Task: estimate the PBE result for tetragonal Ta$_{2}$Ni in I4/mmm, no. 139 (spin-paired calculation).
Answer: enthalpy of formation -0.11 eV atom⁻¹

Task: estimate the r²SCAN+rVV10 result for NH4MnF3 in P-43m.
Answer: enthalpy of formation -1.61 eV atom⁻¹

Q: What does r2SCAN give for rhombohedral NaOsO$_{3}$ in R$\bar{3}$c, no. 167?
A: The largest atom-resolved magnetic moment is 1.02 μB, the saturation magnetization is 0.00 T and the magnetic energy difference ΔE = E$_{other}$ − E$_{FM}$ (lowest-energy other order) is -213 meV per magnetic atom.
Experimentally, NaOsO3 (perovskite, Pnma) has an ordered moment of 1 μB (for Os).

Task: estimate the r2SCAN result for orthorhombic Ba$_{5}$PdCd$_{2}$ in Fmmm, no. 69.
Answer: largest atom-resolved magnetic moment 0.08 μB, saturation magnetization 0.01 T, spin polarization ratio at the Fermi energy (absolute value) 8 % and magnetic energy difference ΔE = E$_{other}$ − E$_{FM}$ (lowest-energy other order) 49 meV per magnetic atom

Q: What does r2SCAN give for triclinic K$_{2}$Ba$_{4}$Nb$_{2}$O$_{9}$(O$_{2}$) in P1, no. 1 (spin-paired calculation)?
A: The enthalpy of formation is -2.73 eV atom⁻¹.

Task: estimate the r2SCAN result for orthorhombic BaFe$_{2}$S$_{3}$ in Cmcm, no. 63.
Answer: largest atom-resolved magnetic moment 3.06 μB, saturation magnetization 0.00 T and magnetic energy difference ΔE = E$_{other}$ − E$_{FM}$ (lowest-energy other order) -198 meV per magnetic atom
Measurements on it find an ordered moment of 1.29 μB (orthorhombic Cmcm spin ladder, for Fe, neutron diffraction).

Task: estimate the r²SCAN+U result for tetragonal Ra$_{3}$NiO$_{5}$ in I4/mcm, no. 140.
Answer: mean atomic volume 18.4 Å3/atom

Q: What does r2SCAN give for SrGeOSe2 in P212121?
A: The mean atomic volume is 24.9 Å3/atom.

Task: estimate the r²SCAN+rVV10 result for Tl2ReI6 in Fm-3m.
Answer: theoretical direct gap E$_{g}$^dir 1.09 eV

Task: estimate the r2SCAN result for cubic perovskite KPaO$_{3}$.
Answer: density 6.39 g/cc, E$_{hull}$ (compound itself excluded from the hull) -63 meV/atom and cohesive energy 6.52 eV atom⁻¹

Task: estimate the a learned potential, which relaxed it where DFT didn't result for monoclinic MnTaF$_{8}$ in C2, no. 5.
Answer: MLIP-optimized volume 13.00 Å3/atom, ML-potential formation energy at its own relaxed geometry -3.011 eV atom⁻¹ and energy above the convex hull after relaxation with a machine-learned potential alone 71 meV/atom

Task: estimate the PBEsol result for trigonal NaLi$_{2}$YP$_{2}$ in P$\bar{3}$m1, no. 164.
Answer: enthalpy of formation -0.94 eV atom⁻¹